Compound; Symmetry; System; experiment; Functional; Remark; Calculated bandgap [eV]
TiSn3S7Se; P3m1; -4.5% uniaxial strain along [11-20], other dimensions held; -; r²SCAN+rVV10; -; 0.0
ordered Cs0.5Na0.5F; R-3m; (0001)-plane biaxial strain: +1.5%; -; GW (G0W0@PBE); -; 8.5
half-Heusler PdSbY; F-43m; -; -; DFT-LDA; -; 0.2
α-gallium(III) nitride; -; P = 4 GPa; GaN (P63mc) at ambient pressure: band gap = 3.44 eV (direct); DFT-LDA; -; 2.1
CdMnO6Ti2; R-3; ordered R-3 structure with 0% unlike-atom pairs; -; RPBE; not the ground state; 1.5
BaCuP; P63/mmc; +0.5% uniaxial strain along [0001]; -; DFT-LDA; -; 0.0
O6Pb2SbSc; Fm-3m; -; -; HSE06 hybrid DFT; -; 4.1
Au3RbSe2; P-3m1; +1.5% [0001] uniaxial strain; -; DFT (PBE); -; 1.7
PPb; P4/mmm; -; -; DFT (PBE); -; 0.0
spinel germanium(IV) nitride; -; -; -; HSE06@PBE; -; 3.4
CSSc2; P3m1; -; -; r2SCAN meta-GGA; -; 1.5
SiO2 (silicon dioxide); I41/amd; -; SiO2 (phase not stated): band gap = 9.0 eV (300 K); DFT (PBE); -; 5.8
N3Nb2Ta; P21/m; -1% [001] uniaxial strain; -; r2SCAN meta-GGA; -; 0.0
Sb2SeTe2; -; 2D sheet, +2.4% in-plane biaxial strain; -; DFT-LDA; -; 0.6
CsKTeCl6; F-43m; +3% biaxial strain in the (111) plane; -; HSE06 hybrid DFT; -; 3.6
AuAg; Pmmn; on the lattice of AuCu; -; DFT (PBEsol); -; 0.0
Al4CuPt; P4/mmm; P = 2 GPa; -; DFT (PBE); -; 0.0
NbO4Ti; Pca21; -; -; r2SCAN meta-GGA; -; 0.0
SnSe (tin(II) selenide); -; 2D sheet, constrained to the GeSe lattice; -; HSE03; -; 1.3
GaN5Sc2Y2; R3m; constrained to the Y2Sc2InN5 lattice; -; DFT (PBE); -; 0.5
ordered Mg0.25Zn0.75O; P3m1; -; Mg0.25Zn0.75O (alloy, P63mc): band gap = 3.83 eV (film, optical absorption); PBE0@PBE; -; 3.6
ordered Al0.5Ga0.5; P4/mmm; P = 4 GPa; -; rVV10; -; 0.0
GaS; -; sheet, +1.2% biaxial strain in its plane; -; HSE06@PBE; -; 2.8
Pt4Ru; I4/mmm; (001)-plane biaxial strain: -1.5%; -; DFT (PBE); -; 0.0